{"compound": "Nb2OC", "space_group": "Imm2", "system": "neutral Nb vacancy (next to 4 C and 2 O), 36-atom cell", "method": "r2SCAN", "remark": "doubtful: the moment doesn't fit the electron count, so bands are partly filled on this k-mesh", "total spin magnetic moment of the cell [Bohr magnetons]": 0.759, "maximum atom-resolved spin moment [Bohr magnetons]": 0.089}
{"compound": "β-tin nitride (0001) surface", "space_group": "P6_3/m", "system": "3.4 Å thick film", "method": "PBE", "remark": "doubtful: it includes the strain energy of another functional's geometry", "surface energy σ [J m-2]": 0.9}
{"compound": "9R-zinc sulfide (11-20) surface", "system": "5.7 Å thick film", "method": "PBEsol", "⟨d_NN⟩ [angstrom]": 2.262, "distance between the top and bottom atomic planes of the slab [angstrom]": 4.063, "minimum nearest-neighbour distance [angstrom]": 2.233}
{"compound": "OsSe2", "space_group": "Pnnm", "method": "PBEsol", "computed minimum vertical band gap [eV]": 0.800}
{"compound": "Al4As3Sb (010) surface", "space_group": "Cm", "system": "6.2 Å thick film", "method": "HSE06@PBE", "electron affinity [eV]": 4.8}
{"compound": "GeBiInTe4", "space_group": "R3m", "system": "sheet, 1-layer slab", "method": "PBE", "computed minimum vertical band gap [eV]": 0.721}
{"compound": "HfNbS4", "space_group": "P2/m", "method": "PBEsol", "remark": "doubtful: it includes the strain energy of another functional's geometry", "E_form [eV atom⁻¹]": -1.3}
{"compound": "tin monoxide (SnO)", "space_group": "Pmn2_1", "system": "neutral Sn-site vacancy, in-plane strain: +2.4% biaxial, plane: (010), cell size: 32 atoms, μ_Sn at the Sn-rich limit", "method": "r2SCAN", "remark": "doubtful: it includes the strain energy of another functional's geometry", "formation energy E_f [eV]": 3.3}
{"compound": "Sr2TiSnO6", "space_group": "I4/m", "method": "r²SCANh", "computed electronic band gap [eV]": 4.1}
{"compound": "beta-TaNO (001) surface", "system": "7.7 Å thick film", "measured": "bulk TaNO (P21/c): smallest direct gap 2.67 eV (powder, optical)", "method": "PBE0@PBE", "computed minimum vertical band gap [eV]": 3.977}
{"compound": "lanthanum monoselenide (LaSe)", "system": "(110) film, around 8 angstroms thick, outermost lanthanum swapped out for lead", "method": "optB88-vdW", "electronic density of states near the Fermi level (within about 0.2 eV) [states/eV per atom]": 0.536}
{"compound": "InGaAlAs3", "space_group": "Pm", "system": "Zn incorporated on the Al sublattice (site 1 of 2), 1 out of 4", "method": "PBEsol", "substitutional energy [eV]": 1.0}